Simulation summary

[r2SCAN+U] Mg2W3O8 (space group R3m): formation energy = -2.22 eV/atom
[r2SCAN+rVV10] Hf3TeSe5 (space group P31m): bulk modulus = 32 GPa
[DFT-r2SCAN] Gd9Ti6NbO28 (space group R-3m) (remark: the magnetic order is undecided): magnetic moment = 0.16 μB/atom
[r2SCAN+DMFT at 600 K with no U on the anions] Sr3LaTi4N8 (space group Cmm2), double counting: following, bands: r2scan, kelvin: 600, wavelength: 5000: paramagnet's gap in DMFT's optics = 0.0 eV, reflectance at 5000 nm by DMFT = 87 %, absorption coefficient at 5000 nm by DMFT = 22.6 per μm, weight of the conductivity under 0.5 eV by DMFT, as a share of the bands' = 100 %, solar absorptance of a flat surface by DMFT = 75 %, daylight transmittance of a metal's 10 nm film by DMFT = 73 %
[DFT-r2SCAN] scandium aluminate (space group Pbcn): calculated band gap = 5.15 eV
[r2SCAN+rVV10] sinoite (disilicon dinitride oxide), (110)-oriented surface: surface energy = 2.17 J/m2
[DFT-r2SCAN] Ca3Tm12H4O12F14 (space group P-3m1): density = 7.74 g/cm³, energy above competing phases = 35 meV/atom
[DFT-r2SCAN] WReB4 (space group P-6m2): formation energy = -0.40 eV/atom
[DFT-r2SCAN] Ti4CO3 (space group Pm-3m): ratio of the second-greatest to the greatest of the three principal plasma energies = 1, share of sunlight that a flat surface absorbs = 23 %, transmittance of daylight through a film 10 nm thick = 47 %, plasmonic quality −ε1/ε2 at 633 nm = 2.15, reflectance at 633 nm = 81 %, contrast of the reflectance between polarisations at 633 nm = 0 points
[DFT-r2SCAN] indium(III) nitride: bulk modulus = 140 GPa [experiment: bulk modulus = 139 GPa (wurtzite, X-ray)]
[DFT-r2SCAN] Cs5SiBiAs2 (space group Pnma), temperature: 300: lattice thermal conductivity along c at 300 K by the Boltzmann equation in r2SCAN = 0.22 W/(m K)
[DFT-HSE06] germanium monosulfide (space group C2/m): calculated least direct gap = 2.04 eV, calculated band gap with spin-orbit coupling = 1.48 eV [experiment: GeS (Pnma): smallest direct gap = 1.59 eV (single crystal, 295 K, photoreflectance), band gap = 1.6 eV]
[DFT-r2SCAN] LaCuSi2 (space group Cmcm): shear modulus = 57 GPa, Young's modulus = 144 GPa
[r2SCAN+rVV10] MgZn2S3 (space group Imm2), temperature: 300: lattice thermal conductivity in its best direction at 300 K by the Boltzmann equation in r2SCAN = 19.94 W/(m K), mean lattice thermal conductivity with one isotope of each element at 300 K by the Boltzmann equation in r2SCAN = 18.46 W/(m K), share of the heat-carrying phonons' scattering that is by four-phonon collisions at 300 K by the Boltzmann equation in r2SCAN = 9.8 %, free path beyond which half of the heat is carried at 300 K by the Boltzmann equation in r2SCAN = 243.1 nm, lattice thermal conductivity along a at 300 K by the Boltzmann equation in r2SCAN = 19.94 W/(m K), lattice thermal conductivity along b at 300 K by the Boltzmann equation in r2SCAN = 16.33 W/(m K)
[DFT-r2SCAN] ScNiZnAl (space group F-43m): bulk modulus = 120 GPa
[DFT-r2SCAN] half-Heusler LuPtSb (space group F-43m), (111) surface (remark: may be polar): surface energy = 1.51 J/m2
[DFT-HSE06] SrGe8O2 (space group P-3m1): calculated least direct gap = 0.78 eV, density = 5.06 g/cm³, energy above competing phases = 41 meV/atom
[DFT-HSE06] ScGaO3 (space group C2/m): calculated least direct gap = 5.33 eV, calculated band gap with spin-orbit coupling = 5.33 eV
[DFT-r2SCAN] GaMo2ReO8 (space group Cm): formation energy = -1.97 eV/atom
[DFT-HSE06] Sn17Ge2 (space group P1), temperature: 300 (remark: k-mesh untested): lattice thermal conductivity in its best direction at 300 K by the Boltzmann equation in HSE06 = 0.79 W/(m K), mean lattice thermal conductivity with one isotope of each element at 300 K by the Boltzmann equation in HSE06 = 0.73 W/(m K), lattice thermal conductivity along a at 300 K by the Boltzmann equation in HSE06 = 0.75 W/(m K), lattice thermal conductivity along b at 300 K by the Boltzmann equation in HSE06 = 0.64 W/(m K), lattice thermal conductivity along c at 300 K by the Boltzmann equation in HSE06 = 0.77 W/(m K)
[r2SCAN+U] CuPt2VO7 (space group P-1): volume = 10.7 Å³/atom
[ensemble Monte Carlo (on r2SCAN's valleys corrected by HSE06, with an input set by hand)] Cd2GaAsS2 (space group Cmc21), bands: hse06, direction: fastest, kelvin: 300, field: 100, length: 50, height: 1.34 (remark: with an input chosen by hand): mean velocity of electrons over their first 50 nm at 100 kV/cm = 3.79 10⁷ cm/s, electron mobility along the field by Monte Carlo = 1400 cm²/(V s)
[r2SCANh] Li2Sr4(O2)5 (space group C2/m): volume = 12.7 Å³/atom
[r2SCAN+rVV10] Pb25Mg7Se8S24 (space group R3m): density = 6.97 g/cm³, cohesive energy = 3.74 eV/atom